First-principles data

According to r2SCAN, Nb$_{2}$ZrN [P4/nmm] has a reflectance (589 nm) of 59.46 %, a n(589 nm) of 2.532, an optical extinction coefficient at a wavelength of 589 nm of 3.537, a n(193 nm) of 1.383 and an optical extinction coefficient at a wavelength of 193 nm of 2.286.
According to r2SCAN, MoWRhCo [Pmmm] (2 + 2 superlattice) has a crystal density of 13.41 g/cm^3, a mean nearest-neighbour distance of 2.632 Å, an a-axis lattice constant of 2.688 Å, a lattice constant b of 7.565 Å, a c of 10.75 Å and a mean separation ⟨d⟩ between tungsten and its 12 closest neighbors of 2.685 Å.
At the vdW-DF3-opt1 level, Ca2ZrSiO6 [P4/mmm] (1 + 1 superlattice) shows a volume per atom of 11.7 Å3/atom.
At the r²SCAN+D3(BJ)+SOC level, YSi$_{2}$ [P6/mmm] shows a volume per atom of 18.8 Å3/atom. In experiments on YSi2 (P6/mmm), the volume is 17.53 Å³/atom (diffraction).
According to r2SCAN, CeAuGe [P63mc] (remark: doubtful: it includes the strain energy of another functional's geometry) has an enthalpy of formation of -0.80 eV per atom.
At the LDA level, ordered TiNiSi$_{0.5}$Ge$_{0.5}$ [P2$_{1}$/m] (2/2 superlattice) shows a DOS within ~0.4 eV of E$_{F}$ of 0.562 states/eV per atom.
According to r2SCAN, AlB2-type NbB$_{2}$ has a crystal density of 6.871 g/cm^3, a mean nearest-neighbour distance of 2.008 Å, an a-axis lattice constant of 3.101 Å, a c of 3.323 Å and a mean separation ⟨d⟩ between niobium and its 12 closest neighbors of 2.443 Å. In experiments on NbB2 (P6/mmm), the density is 6.97 g/cm³ (hexagonal) and a = 3.096 Å (hexagonal).
At the AM05 level, rutile (TiO$_{2}$) shows a strong optical absorption onset E$_{onset}$ at 10 μm⁻¹ of 2.580 eV, a reflectance (589 nm) of 29.68 %, a n(589 nm) of 3.393, an optical extinction coefficient at a wavelength of 589 nm of 0.016, a n(193 nm) of 2.100 and an optical extinction coefficient at a wavelength of 193 nm of 1.107. Measurements on TiO2 (P42/mnm) find a refractive index of 2.75 (rutile, mean index).
At the PET-MAD-S 1.6 (machine-learned potential) level, monoclinic In4HgSeTeS [Pm, no. 6] ((2,2) superlattice) shows a VRH shear modulus G of 14.17 GPa, a VRH-averaged elastic modulus E of 37.77 GPa, a ν (Hill average) of 0.333, a longitudinal sound velocity v$_{l}$ (polycrystalline) of 2.839 km/s, a transverse acoustic velocity v$_{T}$ in polycrystalline form of 1.421 km/s and a θ$_{D}$^el of 159.0 K.
According to HSE06, PtCoMgSi$_{2}$ [Amm2] (2/2 superlattice) (remark: doubtful: it includes the strain energy of another functional's geometry) has an enthalpy of formation of -0.42 eV per atom.
According to optPBE-vdW, LaCePt8 [P4/mmm] (1 + 1 superlattice) has a DOS within ~0.4 eV of E$_{F}$ of 1.626 states/eV per atom.
According to HSE06@PBE, a sheet of ordered AgBr$_{0.5}$I$_{0.5}$ (two stacked monolayers, same orientation, iodine over hollow sites) (remark: doubtful) has an ionization potential (IP) of 6.78 eV.